At the r²SCAN level, S substituting for Br in rock-salt RbBr in Fm-3m (1 in 16) shows a calculated widest gap near the Fermi level of 3.847 eV. Experiment gives undoped RbBr (rock salt, Fm-3m) a band gap of 7.2 eV (mostly low-temperature values). According to GGA-PBEsol, Sb replacing Bi (Sb_Bi) in CsGeBiBr6 in P312, #149 (16.7% Sb doping) has a calculated widest gap near the Fermi level of 2.627 eV and a calculated gap between filled and empty levels of 2.627 eV. According to HSEsol, a two-dimensional crystal of ZrTi2SnSe8 has a calculated widest gap near the Fermi level of 0.497 eV and a calculated gap between filled and empty levels of 0.497 eV. According to HSE, a neutral Al vacancy defect (Vac_Al) (site 1 of 8) in Al8P2As3Sb3 in Cm, #8 (cell size N_atoms = 32) has a calculated widest gap near the Fermi level of 0.676 eV and a calculated gap between filled and empty levels of 0.000 eV. At the MN15 level, As substituting for Cu in Cu2HgSnS4 in I-42m (1 in 8) (remark: doubtful) shows a calculated widest gap near the Fermi level of 2.204 eV and a calculated gap between filled and empty levels of 2.204 eV. As measured, undoped Cu2HgSnS4 (I-42m) has a band gap of 0.9 eV (powder, diffuse reflectance). According to GW (G0W0@r2SCAN), Ru replacing Ti (Ru_Ti) in beta-Al2TiO5 (25% Ru doping) has a calculated widest gap near the Fermi level of 2.015 eV and a calculated gap between filled and empty levels of 2.015 eV. According to HSE, neutral H at an interstitial site (H_i) in HfTiGe2O8 in Imm2, #44 (cell size N_atoms = 24) has a calculated widest gap near the Fermi level of 2.641 eV, a calculated gap between filled and empty levels of 0.276 eV, a net spin moment of the cell of 1 μB and a largest spin moment on one atom of 0.844 μB. According to HSE, Hg replacing Cd (Hg_Cd) (site 1 of 6) in Cd8S5SeTe2 in Pmm2, #25 (1 out of 16) has a calculated widest gap near the Fermi level of 1.240 eV and a calculated gap between filled and empty levels of 1.240 eV.